* AgGaO2 in Pna21: r²SCANh computed bandgap energy 1.6 eV [experimental value: band gap = 2.19 eV (powder)]